Computed values

formula, space group, system, theory, remark, result, experiment
YAlSi, "Cmcm, No. 63", (130) surface, r2SCAN, "on (130), next to Si and Y", activation barrier Ea for H2(ads) dissociation calculated with the r2SCAN functional 0.61 eV; H2 dissociation barrier starting from the gas-phase molecule at the r2SCAN level 0.385 eV; r²SCAN transition state energy for dissociative chemisorption of H2 0.39 eV, -
MgHfO3, "R-3, No. 148", (01-12) surface, r2SCAN, "on (01−12), next to Hf and O", H2 dissociation barrier starting from the gas-phase molecule at the r2SCAN level 0.217 eV; activation barrier Ea for H2(ads) dissociation calculated with the r2SCAN functional 0.43 eV; r²SCAN transition state energy for dissociative chemisorption of H2 0.22 eV; DFT-r2SCAN energy of side-by-side H2 dissociation products -0.08 eV, -
Ni5Sb, I4/mmm, "(001) surface, no spin", r2SCAN+rVV10, -, specific surface energy 1.85 J/m^2, -
Y2Ge2O7, "P21/c, No. 14", (10-2) surface, r2SCAN, -, IP 6.66 eV, -
BiMg2VO6, "Cmcm, No. 63", "gap: HSE06, wavelength: 589, thickness: 500", "r2SCAN with independent particles and HSE06's gap, at 589 nm", -, n at 589 nm (for ħω < direct Eg) 2.05; birefringence Δn at 589 nm for a photon energy below the direct gap 0.062, -
Zr2TaC2, "P3m1, No. 156", -, r2SCAN, -, calculated VBM–CBM gap 0.00 eV, -
ZnO, -, (11-20) surface, "DD-RSH-CAM, as a correction to r2SCAN+rVV10", -, IP (DD-RSH-CAM) 7.99 eV; EA (DD-RSH-CAM) 4.04 eV, electron affinity 4.38 eV ((11-20) face); ZnO (P63mc): ionisation energy 7.92 eV
NiV2S4, "P-3m1, No. 164", -, r2SCAN+U+rVV10, -, bulk elastic modulus 43 GPa, -
Nb3GaC2, "P63/mmc, No. 194", "(0001) surface, slab: large", r2SCAN, -, meta-GGA (r2SCAN) adsorption energy for *O -2.325 eV, -
Ba2AgScO4, "P4/mmm, No. 123", -, HSE06, -, calculated VBM–CBM gap 3.16 eV, -
Sr2P2Se6, P21/c, -, "r2SCAN+U ΔSCF, scaled to measurement", -, "estimated E_abs (Ce³⁺, lowest 4f→5d) 2.96 eV", -
Li2Sn2S3, "C2/m, No. 12", -, HSE06, -, "calculated smallest direct band-gap energy Eg,dir 1.06 eV", -
Mn3Co8Si5, "Pm-3m, No. 221", (110) surface, r2SCAN, -, meta-GGA (r2SCAN) adsorption energy for *O -0.906 eV, -
tetragonal Bi4Ti3O12, -, -, DD-RSH-CAM, -, bandgap calculated with the DD-RSH-CAM functional 3.44 eV, Bi4Ti3O12 (phase not stated): band gap 3.1 eV
Mg2Ni4C, "I41/amd, No. 141", -, PBEsol, -, net spin moment 0.00 μB per atom, -
Al2Te2Se, "Cc, No. 9", -, r2SCAN+rVV10, -, bulk elastic modulus 30 GPa, -